Simulation summary

crystal	symmetry	case	measured	functional	remark	result
Sr2H2O2ClBr	P3m1	-	-	r²SCAN	-	a 4.175 Å; c-axis lattice parameter 10.26 Å; ρ$_{calc}$ 3.479 g cm⁻³; average nearest-neighbour interatomic distance 1.826 Å; mean separation ⟨d⟩ between strontium and its 3 closest neighbors 2.497 Å
Mg2Pd3Au3	Pmm2	1 + 1 superlattice	-	LAK	-	DOS near E$_{F}$ (about ±0.4 eV) 0.311 states/eV per atom
Y$_{3}$ZnN	No. 221	-	-	GGA-PBEsol	-	bulk modulus B$_{0}$ 89 GPa
L12 SnNi$_{3}$	No. 221	-	SnNi3 (LT, P63/mmc): formation enthalpy -0.258 eV/atom (298 K, nominal composition Ni0.74Sn0.26, tin solution calorimetry)	GGA-PBEsol	-	heat of formation -0.24 eV per atom
tetragonal barium peroxide	-	-	-	GGA-PBEsol	-	CBM effective mass 0.55 m_e
VIrNiSi3	R3m	-	-	r²SCAN	-	mean atomic volume 14.3 Å³/atom
Ti$_{2}$Fe$_{3}$Pt$_{3}$	No. 47	-	-	r²SCAN	doubtful	calculated E$_{g}$ 0.00 eV
MgMnMo2O8	P-1	2 + 2 superlattice	-	SCAN+rVV10	not the ground state; doubtful: it includes the strain energy of another functional's geometry	heat of formation -2.42 eV per atom
Zr$_{2}$Ge	No. 140	-	-	GGA-PBEsol	-	calculated E$_{g}$ 0.00 eV
AgCu$_{3}$Au$_{3}$In	No. 187	superlattice, 1/1 stacking	-	GGA-PBEsol	-	mean atomic volume 15.5 Å³/atom
Hf$_{2}$Ru$_{2}$SiGe	No. 187	superlattice, 1/1 stacking	-	MS-B86bl	-	mean atomic volume 16.1 Å³/atom
Fe$_{6}$ScAlN	No. 99	superlattice, 1/1 stacking	-	HSE	-	calculated E$_{g}$ 0.00 eV
Sr$_{2}$MnZnO$_{2}$Se$_{2}$	No. 156	-	-	LDA+U	-	net spin moment 0.62 μ_B/atom
MgO	Fm-3m	-	volume 9.35 Å³/atom (300 K, diffraction)	HSE	-	mean atomic volume 9.3 Å³/atom
cubic perovskite strontium metasilicate	-	-	SrSiO3 (monoclinic, C2/c): density 3.65 g/cm³	r²SCAN	-	a 3.662 Å; ρ$_{calc}$ 5.534 g cm⁻³; average nearest-neighbour interatomic distance 1.983 Å; mean separation ⟨d⟩ between silicon and its 6 closest neighbors 1.831 Å
TaAlSi	No. 11	superlattice, 4/4 stacking	-	TM	doubtful: it includes the strain energy of another functional's geometry	heat of formation -0.34 eV per atom
CsTmO$_{2}$	No. 166	-	-	HISS	-	mean atomic volume 17.8 Å³/atom
CoNiCuSn	No. 6	superlattice, 2/2 stacking	-	GGA-PBEsol	-	ρ$_{calc}$ 9.778 g cm⁻³; average nearest-neighbour interatomic distance 2.522 Å; a 5.248 Å; cell length b 4.214 Å; c-axis lattice parameter 9.212 Å; lattice angle β of the conventional cell 90.14 deg
Pd$_{3}$Cu$_{2}$	No. 166	-	-	r2SCAN+D3(BJ)-ATM	-	DOS near E$_{F}$ (about ±0.4 eV) 0.866 states/eV per atom
AuIn$_{4}$Sb	No. 166	-	-	r²SCAN	-	heat of formation -0.13 eV per atom
Ti$_{2}$Cu$_{3}$Ag$_{3}$	No. 25	superlattice, 1/1 stacking	-	AM05	doubtful: it includes the strain energy of another functional's geometry	heat of formation 0.04 eV per atom
Ga$_{2}$SnBi$_{2}$	No. 139	-	-	r²SCAN	-	reflectance at 589 nm 83.43 %; refractive index at 589 nm 2.014; optical extinction coefficient at a wavelength of 589 nm 6.288; refractive index at 193 nm 0.369; optical extinction coefficient at a wavelength of 193 nm 2.077
CaBi$_{2}$O$_{4}$	No. 12	-	-	DFT-LDA	-	E$_{onset}$ (α = 10 μm⁻¹) 3.287 eV; reflectance at 589 nm 19.61 %; refractive index at 589 nm 2.590; optical extinction coefficient at a wavelength of 589 nm 0.006; refractive index at 193 nm 2.312; optical extinction coefficient at a wavelength of 193 nm 1.567
SrCo$_{2}$Ga$_{2}$	No. 70	-	-	GGA-PBEsol	-	mean atomic volume 17.7 Å³/atom